Calculated properties

crystal, symmetry, system, functional, computed min. direct gap [eV], experiment
MgZn2O3, Immm, -, optB88-vdW, 2.522, "MgZn2O3 (alloy, P63mc): band gap = 3.99 eV (film, optical transmission)"
rhombohedral BiNaS2, R-3m, "(11-20) face, thickness t = 16.3 Å", HSE06@PBE, 2.281, "BiNaS2 (alloy, Fm-3m): band gap = 1.4 eV (nanostructure, optical absorption)"
rock-salt PbTe, Fm-3m, "(001) surface, 9.8 Å film", hybrid DFT (HSE06), 1.318, "bulk PbTe (rocksalt, Fm-3m): smallest direct gap = 0.32 eV (300 K, direct)"
orthorhombic AsGa3P2, Imm2, "(010) face, thickness t = 17.8 Å", HSE06@PBE, 1.933, -
ScCuS2, P3m1, "(11-20) surface, 5.6 Å film", HSEsol, 2.121, bulk ScCuS2 (P3m1): smallest direct gap = 2.3 eV (optical absorption)
Si, -, -, HSE06@PBE, 3.290, "smallest direct gap = 3.4 eV (diamond, approximate)"
rhombohedral Be3S2Te2Zn, R3m, -, vdW-DF-cx, 1.936, -
rhombohedral Bi2Se3, R-3m, -, hybrid DFT (HSE06), 0.586, "band gap = 0.27 eV (tetradymite, 298 K)"
rhombohedral Bi2Te3, R-3m, "free-standing 2D crystal, layer number N = 1", PBEsol0, 2.435, bulk Bi2Te3 (R-3m): smallest direct gap = 0.18 eV
wurtzite CdTe, -, "(10-10) face, thickness t = 3.9 Å", DFT-PBEsol, 1.992, "CdTe (P63mc): band gap = 1.47 eV (film, UV-Vis absorption)"
TiGeO4, P21/c, "(001) surface, 7.4 Å film", hybrid DFT (HSE06), 3.616, -
orthorhombic tridymite (O2Si), C222_1, "(110) face, thickness t = 13.0 Å", HSE06@PBE, 3.937, "bulk O2Si (P42/mnm): optical gap = 8.75 eV (single crystal, 290 K, optical absorption threshold)"
α-quartz GeO2, P3221, "(0001) surface, 5.7 Å film", DFT-PBEsol, 2.134, "bulk GeO2 (hexagonal, quartz type, P3121): band gap = 6.6 eV"
monoclinic ClKO3, P2_1/m, -, DFT (LDA), 5.369, band gap = 8.0 eV (reflection and photoemission yield spectra)
α-GaTe, -, "free-standing 2D crystal, layer number N = 1", r²SCAN+D3(BJ), 1.472, "GaTe (C2/m): band gap = 1.67 eV (nanostructure, 4 layers, room-temperature photoluminescence peak)"
wurtzite CSi, -, "(10-10) face, H-capped slab of thickness 8.0 Å", HSE06@PBE, 4.184, "bulk CSi (cubic, F-43m): smallest direct gap = 6.0 eV (300 K)"
3R-MoSSe, R3m, -, optB86b-vdW, 1.649, -
trigonal ordered InSe0.5S0.5, P-3m1, "free-standing 2D crystal, 3L", r²SCAN+D4, 1.379, -
MgO, F-43m, "(110) surface, 16.3 Å film", HSE06+D3(BJ), 4.708, "bulk MgO (rock salt, Fm-3m): band gap = 7.7 eV"
trigonal H2O6P2Zr, P-3m1, "free-standing 2D crystal, 2L", hybrid DFT (HSE06), 6.109, -
WSSe, P3m1, "sheet, 1 layer", vdW-DF-cx, 1.857, "WSSe (alloy, P63/mmc): optical gap = 1.77 eV (1 layer, micro-photoluminescence peak)"
hexagonal Al2Bi2Cl8Cu2S3, P6_3/m, "free-standing 2D crystal, layer number N = 1", vdW-DF-C09, 1.440, -
monoclinic Al2Ga2GeO8, C2/m, "(001) face, thickness t = 22.9 Å", DFT (LDA), 1.451, -
cubic AgBa2Sb, Fm-3m, "(110) face, thickness t = 11.6 Å", PBE0@PBE, 1.257, -